r2SCAN+rVV10 with independent particles and G0W0's gap, where absorption reaches 1 per μm run on rock-salt BaSe, r2SCAN+rVV10 optimized structure (remark: by direct transitions alone, 0.22 eV above the indirect gap) finished: calculated optical bandgap (E_g^opt) = 3.80 eV; vs lab value: band gap = 3.7 eV
HSE06 run on SrHI₃O₉ (P2₁/c) finished: lattice constant a = 7.115 Å, lattice parameter b = 16.361 Å, c = 7.429 Å, angle β between lattice vectors a and c = 92.68 deg
PET-OMat (a learned potential that was trained on PBE), at its own relaxed structure and not DFT's run on Sc2Al (P63/mmc) finished: V/N = 21.3 Å3/atom
r2SCAN run on CrC6O6 (Pnma) finished: calculated smallest direct gap = 3.88 eV
vdW-DF-cx run on LaIn₃ (Pm3̄m) finished: V/N = 26.2 Å3/atom
r2SCAN0 run on Pb₂VO₂(SeO₃)₂Cl (P2₁), with r2SCAN cell and atomic positions finished: calculated smallest direct gap = 3.51 eV
r2SCAN-L run on AgAuTe4 (P2/c) finished: lattice constant a = 9.032 Å, lattice parameter b = 4.647 Å, c = 10.271 Å, angle β between lattice vectors a and c = 123.70 deg; vs lab value: b = 4.478 Å (X-ray structure refinement, on the paper's own axes)
revPBE run on NaLuS2 (R-3m) finished: V/N = 22.8 Å3/atom; vs lab value: volume = 21.69 Å³/atom (300 K, diffraction)